DFT results

Formula, Symmetry, Case, measured, Functional, Cell volume per atom [A^3/atom]
tetragonal B₂NP, "P-4m2, no. 115", -, -, DFT (r2SCAN), 8.7
zinc blende GeSn, -, -, -, DFT (r2SCAN), 28.8
trigonal MoSSe, "P-3m1, no. 164", -, -, r2SCAN+rVV10, 19.6
cubic CdMg₃S₄, "P-43m, no. 215", -4.5% equibiaxial strain in (111), -, SevenNet-l3i5 (machine-learned potential), 22.5
tausonite (O₃SrTi), -, -, volume 11.85 Å³/atom (diffraction), DFT (PBE), 12.2
cubic CoHf₄Ir₃Sb₄, "P-43m, no. 215", uniaxial strain ∥ [111]: +1.5%, -, DFT (PBEsol), 20.0
SiGe7, Pmm2, -, -, GFN1-xTB (tight binding), 24.0
Al2NP, P3m1, -, -, AM05, 14.9
trigonal Ge₃Si, "P3m1, no. 156", -, -, GFN1-xTB (tight binding), 23.6
monoclinic BiHf₂LiO₆, "C2/m, no. 12", +1.6% equibiaxial strain in (001), -, DFT (PBE), 15.7
monoclinic AlCu₂InO₄, "C2/m, no. 12", -0.5% equibiaxial strain in (001), -, SevenNet-0 (machine-learned potential), 12.2
Zr3MnNi2Ge6, Immm, -, -, DFT (PBE), 15.8
cubic AlFeO₆Y₂, "Fm-3m, no. 225", -, -, SevenNet-l3i5 (machine-learned potential), 10.8
orthorhombic Ir₂P₃RuSc₃, "Amm2, no. 38", +1% equibiaxial strain in (010), -, DFT-LDA, 14.7
monoclinic CaNa₂O₄Sn, "C2/m, no. 12", -0.8% equibiaxial strain in (010), -, DFT (PBEsol), 12.6
rutile GeO₂, "P4₂/mnm, no. 136", +0.75% equibiaxial strain in (110), unstrained GeO2 (P42/mnm): volume 9.23 Å³/atom (diffraction), DFT (PBE), 9.9
hexagonal LiNa₂O₄Sb, "P-6m2, no. 187", -1% equibiaxial strain in (0001), -, DFT (PBEsol), 12.8
ZnSnO3, R32, +2.4% biaxial strain in the (0001) plane, -, PET-OMAD-S (machine-learned potential), 11.7
Mg4PI5, P-62m, -, -, PET-OMAD-S (machine-learned potential), 34.0
monoclinic SSeSn₂, "Cm, no. 8", -, -, rev-vdW-DF2, 26.0
orthorhombic TiW₃, "Ama2, no. 40", -, -, DFT (r2SCAN), 16.2
tetragonal Cl₂Mg, "P4₂/mnm, no. 136", -, Cl2Mg (P-3m1): volume 22.68 Å³/atom (diffraction), MACE-MPA-0 (machine-learned potential), 22.5
tetragonal HfN₂Zr, "P4/mmm, no. 123", -, -, DFT (r2SCAN), 11.8
rhombohedral N₂TiZr, "R-3m, no. 166", -, -, DFT (PBE), 10.9